ZrCuSiP (space group P4/nmm) | WC | atomic volume: 15.0 Å3/atom
Mg₂ZnSi₂GeP₆ (space group Cm) | PBEsol | atomic volume: 20.8 Å3/atom
Mg₂BiSbN₄ (space group I-4m2) | PBEsol | atomic volume: 12.3 Å3/atom
Pd₂HgTe₃ (space group P-3m1) | PET-OMat-S (machine-learned potential) | atomic volume: 25.6 Å3/atom
ScGaBiAlO₆ (space group R3) | PBE | atomic volume: 11.3 Å3/atom
Ag4B3C (space group P-6m2) | PBEsol | atomic volume: 12.4 Å3/atom
ordered Hf₀.₅Ti₀.₅O₂ (space group P2₁) | MACE-MPA-0 (machine-learned potential) | atomic volume: 10.8 Å3/atom
NiAs-type SnCu | PBEsol | atomic volume: 18.3 Å3/atom; vs experiment: volume = 19.33 Å³/atom (diffraction)
Hf2TiC3 (space group I4/mmm) | PET-MAD-S 1.6 (machine-learned potential) | atomic volume: 11.8 Å3/atom
Ge₂BiSbTe₂Se₃ (space group Cm) | PBE | atomic volume: 30.1 Å3/atom
ordered In₀.₅Al₀.₅Te (space group P-6m2) | MACE-MPA-0+D3(BJ) (machine-learned potential) | atomic volume: 32.8 Å3/atom
TaNbCN (space group R-3m) | PBEsol | atomic volume: 10.8 Å3/atom
InGa₂N₃ (space group Cmc2₁) | PET-OMAD-S+D3(BJ) (machine-learned potential) | atomic volume: 12.4 Å3/atom
rhombohedral CdSnO₃ | LDA | atomic volume: 12.5 Å3/atom
FeTeS (space group Pmn2₁) | AM05 | atomic volume: 16.8 Å3/atom
ordered In₀.₂₅Al₀.₂₅Ga₀.₅P₀.₂₅As₀.₇₅ (space group Pm) | r²SCAN | atomic volume: 23.4 Å3/atom
Ni₃Cd₂Sn₂ (space group C2/m) | PET-OMat-S (machine-learned potential) | atomic volume: 18.1 Å3/atom
cubic perovskite BaSnO₃ | PET-OMAD-S+D3(BJ) (machine-learned potential) | atomic volume: 13.8 Å3/atom; vs experiment: volume = 13.87 Å³/atom (diffraction)
CsVAs₂Te₇ (space group C2) | PET-OMat-S (machine-learned potential) | atomic volume: 42.3 Å3/atom
ordered In₀.₂Ga₀.₄Al₀.₄Sb (space group R3m) | PET-MAD-S 1.6 (machine-learned potential) | atomic volume: 30.3 Å3/atom
Ta₂NbGe₃Si₃ (space group C2) | PBEsol | atomic volume: 15.1 Å3/atom
In₆Sb₃PAs₂ (space group P3m1) | PET-OMAD-S+D3(BJ) (machine-learned potential) | atomic volume: 29.8 Å3/atom
CdSbGaS₄ (space group C2) | PBE | atomic volume: 26.5 Å3/atom
chalcopyrite ZnGeP2 (space group I-42d) | PBE | atomic volume: 20.8 Å3/atom; vs experiment: volume = 20.05 Å³/atom (diffraction)